Calculated properties

* Sb2SeTe2 (R3m), sheet, 3 layers: HSE06 (remark: doubtful) calculated E_gap 0.18 eV [lab value: bulk Sb2SeTe2 (alloy, R-3m): band gap = 0.42 eV (98 K, FTIR)]
* Ba1 S1 Se1 (Cc), (010) facet, film 7.4 angstroms in thickness: HSE06@PBE calculated E_gap 2.00 eV
* LaAlO3 (I4/mcm), (100) surface, 10.8 Å film: HSE06@PBE calculated E_gap 5.48 eV [lab value: bulk LaAlO3 (R-3c): band gap = 5.6 eV (single crystal, optical measurement)]
* CaCl2 (Fm-3m): HSE06@PBE calculated E_gap 6.39 eV [lab value: CaCl2 (Pnnm): band gap = 10.5 eV (single crystal, XPS and quantum yield)]
* Mg2 S3 Se3 Sn1 Zn3 (P31m), (10-10) facet, film 12.1 angstroms in thickness: HSE06@PBE calculated E_gap 2.16 eV
* K2PdH4 (I4/mmm): GW (G₀W₀@PBE) calculated E_gap 4.60 eV
* As1 Cd1 (Pbca), (001) facet, film 4.1 angstroms in thickness: HSE06@PBE calculated E_gap 1.57 eV
* Cd5 S2 Se2 Te1 (Imm2): PBEsol calculated E_gap 0.25 eV
* Al1 Ga1 In2 P4 (P3m1): HSE06@PBE calculated E_gap 1.39 eV [lab value: Al0.25Ga0.25In0.5P (alloy, F-43m): band gap = 2.25 eV (disordered alloy, at direct-indirect crossover composition)]
* TaNbW2O8 (Cmmm), (010) surface, 7.0 Å film: PBE calculated E_gap 0.00 eV
* Cu1 O2 Zn1 (Pmma), (110) facet, film 7.9 angstroms in thickness: PBEsol+D3(BJ) (remark: doubtful: the gap is so narrow that the bands may be crossed or inverted) calculated E_gap 0.03 eV
* tetragonal PWO: rSCAN calculated E_gap 3.41 eV [lab value: band gap = 4.7 eV (thermoluminescence and photocurrent)]
* Sc3In2N5 (C2/m): HSE06 calculated E_gap 2.79 eV
* θ-Al2O3 (C2/m): PBE calculated E_gap 4.38 eV [lab value: band gap = 7.4 eV (θ)]
* Ga1 In1 P1 Sb1 (P3m1), (11-20) facet, film 8.5 angstroms in thickness: r²SCAN calculated E_gap 1.16 eV
* C1 N3 Ta1 W3 (P3m1): PBE calculated E_gap 0.00 eV